DFT results

RbAgO2 (space group No. 63), substitutional N impurity at the O site (N_O), substituted fraction x = 1/16 | r2SCAN | calculated largest energy gap near the Fermi level 1.500 eV | calculated energy gap between occupied and unoccupied states 1.500 eV
ZnGa4As4S (11-20) (space group No. 160), d_slab = 7.9 Å | optB86b-vdW | conduction band minimum below the vacuum level 4.03 eV
AgNCO (space group Cmcm) | MN15 | calculated largest energy gap near the Fermi level 5.142 eV | calculated energy gap between occupied and unoccupied states 5.142 eV; vs experimental value: optical gap = 4.0 eV (optical)
Hf3Ti3Ge2Si (space group No. 189) | r2SCAN+SOC | V/N 17.5 Å³ per atom
HfSnS4 (space group No. 11), 2D sheet, 1L nanosheet | TASK | ionisation energy 7.07 eV
V2WSi2 (100) (space group No. 127), d_slab = 19.3 Å | PBEsol | calculated bandgap energy 0.00 eV
Pd6NiAg (space group P4/mmm), neutral Ag-on-Pd antisite (next to 4 Ag and 8 Pd), 32-atom cell | HSE06 (remark: doubtful: the cells may be in different spin or electronic states, so their differences needn't come from the stated change) | near-Fermi-level density of states (DOS, window half-width ≈ 0.4 eV) 0.441 states/eV per atom | spin polarization near EF -44.98 % | net spin magnetisation per cell 12.22 μ_B | largest local spin magnetic moment μ_spin 1.534 μ_B
FePb2 (space group I4/mcm) | mBEEF (remark: doubtful: it includes the strain energy of another functional's geometry) | enthalpy of formation 0.20 eV atom⁻¹
FeIr5 (010) (space group No. 8), d_slab = 6.8 Å | PBEsol | vacuum work function 4.90 eV
CrNbCN (space group No. 160) | r2SCAN (remark: without LO-TO splitting) | highest optical phonon frequency at Γ 665 cm^-1
LiBaGaP2 (space group No. 12) | r2SCAN+D3(BJ) | calculated bandgap energy 0.81 eV
Ti3IrPdIn3 (space group No. 174), substitutional Zr impurity at the Ti site (Zr_Ti), substituted fraction x = 1/9 | r2SCAN | near-Fermi-level density of states (DOS, window half-width ≈ 0.4 eV) 0.616 states/eV per atom
Co5Si (space group No. 123) | PBEsol | V/N 10.4 Å³ per atom
ZrTiAs (space group I4/mmm) | PBEsol | enthalpy of formation -1.07 eV atom⁻¹
Ba2Pt3ZnSi4 (space group No. 115), neutral Si interstitial (Si_i), supercell of 30 atoms | r2SCAN | near-Fermi-level density of states (DOS, window half-width ≈ 0.4 eV) 0.392 states/eV per atom
Co2Cu5Al (space group No. 166), substitutional Ni impurity at the Co site (Ni_Co), Ni doping level: 25% | PBEsol | a 2.541 angstrom | length of lattice vector c 49.31 angstrom | ⟨dNN⟩ (dopant site, 12-fold coordination) 2.512 angstrom | relative change in volume per atom -0.097 %
Ti5In11 (space group P4mm), Ge substituting for In (site 6 of 7), 1 in 22 | r2SCAN+SOC | near-Fermi-level density of states (DOS, window half-width ≈ 0.4 eV) 0.501 states/eV per atom
Ca5CoO6 (space group No. 12), neutral Ca vacancy (V_Ca) (site 1 of 3), supercell of 36 atoms | r2SCAN+rVV10 | net spin magnetisation per cell 11 μ_B | largest local spin magnetic moment μ_spin 2.927 μ_B
KInGe2O6 (space group No. 15), substitutional Cl impurity at the O site (Cl_O) (site 2 of 3), substituted fraction x = 1/24 | HSE06 | calculated largest energy gap near the Fermi level 3.818 eV | calculated energy gap between occupied and unoccupied states 0.000 eV
La2Au4Ag3 (001) (space group No. 69), d_slab = 21.7 Å | HSE06 (remark: doubtful: it includes the strain energy of another functional's geometry) | surface energy per unit area 0.82 J/m2
Cu3AsS4 (space group No. 215), substitutional vanadium impurity at the As site, substituted fraction x = 1/4 | rev-vdW-DF2 (remark: doubtful: the average over energy may be far from the value at the Fermi level itself, and can even change the other way) | near-Fermi-level density of states (DOS, window half-width ≈ 0.4 eV) 0.394 states/eV per atom
Hf3P (space group No. 82) | HSE06 (remark: doubtful: it includes the strain energy of another functional's geometry) | enthalpy of formation -0.85 eV atom⁻¹
FeCo6P4 (space group No. 187), neutral P vacancy (V_P) (6-fold site), pure-element reservoirs, 33-atom supercell | MACE-MPA-0 (machine-learned potential) (remark: not the ground state) | E_form 3.09 eV
Ca2Ni2Ga3 (space group No. 12) | MACE-MPA-0 (machine-learned potential) | V/N 18.6 Å³ per atom